First-principles data

HSEsol+SOC run on (010) monoclinic ordered PbCdS₁.₅Te₀.₅ surface in Cm, 6.1 Å film finished: E_vac − E_VBM = 5.51 eV
rVV10 run on SnPt3S8 in P2/m finished: hole conductivity effective mass (directional harmonic mean) = 0.695 mₑ, Voigt–Reuss–Hill shear modulus = 29.31 GPa, modulus of elasticity (Hill average) = 72.79 GPa, ν (Hill average) = 0.242
SevenNet-l3i5 (machine-learned potential) run on orthorhombic BaAu₂VSe₄ in I222 finished: E_f = -0.75 eV/atom
DFT-LDA run on Ti4VGa5 in P4/mmm, (110) surface, 7.7 Å film finished: E_vac − E_F = 4.23 eV
WC run on (10-10) hexagonal Mg₆Y₂Zr surface in P6/mmm, 7.7 Å film finished: calculated E_gap = 0.00 eV
HSE06 hybrid DFT run on (100) monoclinic Ca₃Cu₂Al₇ surface in C2/m, 4.5 Å film (remark: doubtful: it includes the strain energy of another functional's geometry) finished: surface energy σ = 1.03 J m⁻²
r2SCAN meta-GGA run on Al3PAs2 in C2, neutral Al vacancy (site 3 of 3), 48-atom cell finished: calculated largest energy gap near the Fermi level = 1.279 eV, calculated HOMO-LUMO gap = 0.000 eV
HSE06 hybrid DFT run on tetragonal AgHgPS₄ in I-4 finished: calculated E_gap = 2.48 eV; vs measured: AgHgPS4 (Pc): band gap = 2.63 eV (optical band gap)
HSE06 hybrid DFT run on (010) orthorhombic NiCu₅ surface in Amm2, 7.5 Å film finished: density of states within about 0.2 eV of the Fermi energy = 0.243 states/eV per atom
DFT (PBEsol) run on orthorhombic MgCrPd₆ in Pmmm, Cu-for-Cr substitution, 1 in 4 finished: density of states within about 0.4 eV of the Fermi energy = 0.986 states/eV per atom, spin polarization near the Fermi level = 6.25 %, net spin magnetic moment per cell = 2.807 Bohr magnetons, maximum atom-resolved spin moment = 2.837 Bohr magnetons
r2SCAN meta-GGA run on Sr3Pd6Sn3AsP2 in Fmm2 finished: mean interatomic distance between arsenic and its 5 nearest neighbouring atoms = 2.659 angstrom
HISS run on (100) orthorhombic RaBiO₂I surface in Cmcm, 12.3 Å film finished: calculated E_gap = 2.73 eV
DFT-LDA run on monoclinic ordered Sn₀.₄₃₇₅Ge₀.₁₂₅Si₀.₄₃₇₅ in P2, Sb-for-Sn substitution (site 4 of 5), 1 in 14 (remark: doubtful: it includes the strain energy of another functional's geometry) finished: substitution energy E_sub = 0.63 eV
r2SCAN meta-GGA run on tetragonal ordered HfSi₀.₅Ge₀.₅O₄ in I-4m2 finished: second-order elastic constant C33 = 485.4 GPa, second-order elastic constant C44 = 105.0 GPa, ν (Hill average) = 0.302, longitudinal wave velocity of the polycrystalline aggregate = 7.180 km s⁻¹, v_t (polycrystal) = 3.822 km s⁻¹, elastic Debye temperature θ_D = 569.8 K
r2SCAN meta-GGA run on rhombohedral PbCdSeTe in R3m, As-for-Te substitution, 1 in 7 finished: unit-cell edge length a = 4.424 angstrom, lattice parameter c = 23.29 angstrom, average bond length at the dopant site (3 nearest neighbors) = 2.646 angstrom, change in average atomic volume = -1.843 %
DFT-LDA run on orthorhombic Cu₄Pd₂AuSn in Amm2 finished: density of states within about 0.4 eV of the Fermi energy = 0.339 states/eV per atom